Computed values

Task: estimate the DFT (PBEsol) result for Sn₂STe in Cm, monoclinic.
Answer: mean atomic volume 27.1 A^3/atom

Task: estimate the DFT (PBEsol) result for TaAg in Cmmm, orthorhombic.
Answer: mean atomic volume 17.0 A^3/atom

Task: estimate the PET-MAD-S 1.6 (machine-learned potential) result for W4Mo3 in Fmm2 (-1% uniaxial strain along [010]).
Answer: mean atomic volume 15.8 A^3/atom

As measured, unstrained Al2O3 (R-3c) has a volume of 8.48 Å³/atom (diffraction).
Q: What does PET-MAD-S 1.6 (machine-learned potential) give for Al₂O₃ in R3m, rhombohedral (+1.5% axial strain in the [11-20] direction)?
A: The mean atomic volume is 9.1 A^3/atom.

Q: What does DFT (PBEsol) give for CuPt-ordered InGaSb₂ (+2% (11-20) biaxial strain)?
A: The mean atomic volume is 32.4 A^3/atom.

Task: estimate the MACE-MPA-0 (machine-learned potential) result for Na₂SnO₃ in Cmcm, orthorhombic.
Answer: mean atomic volume 15.4 A^3/atom

Task: estimate the PBE+U result for Tl3CrO3 in I-43m.
Answer: mean atomic volume 27.1 A^3/atom

Q: What does DFT (PBE) give for Ni₂AuSn in Pm-3m, cubic?
A: The mean atomic volume is 15.0 A^3/atom.

Task: estimate the DFT (PBE) result for In₃P₂As in Imm2, orthorhombic.
Answer: mean atomic volume 27.5 A^3/atom

Task: estimate the r2SCAN meta-GGA result for TaVN2 in P-6 (-0.75% uniaxial strain along [1-100]).
Answer: mean atomic volume 10.3 A^3/atom

Q: What does PBE+U give for BaTi₂Cr₂O₉ in Pmmn, orthorhombic?
A: The mean atomic volume is 12.4 A^3/atom.

Task: estimate the rigid-ion Morse (force field) result for Sn₃GeO₈ in Cmmm, orthorhombic.
Answer: mean atomic volume 11.3 A^3/atom